First-principles data

DFT-PBE gives rhombohedral indium sulfide (In₂S₃) (R-3m, No. 166) a calculated band gap of 0.50 eV. In the lab, In2S3 (beta, tetragonal, I41/amd) shows a band gap of 2.0 eV (single crystal, optical absorption).
HSE06@PBE gives rhombohedral KYS₂ (R-3m, No. 166) a calculated band gap of 3.43 eV. Measurements on KYS2 (R-3m) find a band gap of 4.01 eV (doped, band edge in photoluminescence excitation).
DFT-HSE06 predicts that 1T-SnSSe has a calculated band gap of 1.49 eV. In the lab, SnSSe (alloy, P-3m1) shows a band gap of 1.59 eV (nanostructure, diffuse reflectance).
DFT-HSE06 predicts that a 2D sheet of bismuth telluride (Bi₂Te₃) has a calculated band gap of 1.36 eV.
HSE03 predicts that cubic Cs₂CuAlCl₆ (Fm-3m, No. 225) has a calculated band gap of 2.27 eV.
GW (G0W0@PBE) gives wurtzite ZnO (P63mc) (+1.5% uniaxial strain along [11-20]) a calculated band gap of 1.95 eV. Measurements on unstrained ZnO (P63mc) find a band gap of 3.2 eV (300 K).
DFT-r2SCAN gives trigonal Sc₄InBAs₆ (P3m1, No. 156) a calculated band gap of 0.19 eV.
r2SCAN+rVV10 predicts that tetragonal Ni₂Al₅ (I4/mmm, No. 139) (uniaxial strain ∥ [110]: +2.4%, transverse dimensions constant) has a calculated band gap of 0.00 eV.
HSE06@PBE predicts that a 2D sheet of Mo₂S₃Se has a calculated band gap of 2.30 eV.
PBE+D3(BJ) predicts that tetradymite-type Sb₂SeTe₂ (under biaxial strain of -2% in the (0001) plane) has a calculated band gap of 0.00 eV. Measurements on unstrained Sb2SeTe2 (R-3m) find a band gap of 0.34 eV (296 K, optical transmission).
GLLB-SC predicts that monoclinic lithium tantalate (LiTaO₃) (C2/c, No. 15) has a calculated band gap of 6.76 eV. In the lab, LiTaO3 (R3c) shows a band gap of 4.7 eV.
PBE+SOC predicts that monoclinic Sc₂InAlN₄ (C2/m, No. 12) has a calculated band gap of 1.62 eV.
revPBE gives orthorhombic Pb₂TiSnO₆ (Pmm2, No. 25) (under biaxial strain of +0.75% in the (100) plane) a calculated band gap of 1.71 eV.
AM05 predicts that brannerite cadmium metavanadate (under biaxial strain of +3% in the (010) plane, other dimensions fixed) has a calculated band gap of 2.32 eV.
GFN1-xTB (tight binding) gives zinc-blende SiGe (F-43m) (+1.5% biaxial strain in the (001) plane) a calculated band gap of 0.20 eV. Experimentally, Si0.5Ge0.5 (alloy, amorphous) has an optical gap of 1.45 eV (film, hydrogenated a-Si,Ge:H, about 50 at.% Ge, glow discharge, Tauc plot).
LAK gives NaLiClBr (R3m) (at 1.5 GPa) a calculated band gap of 5.88 eV.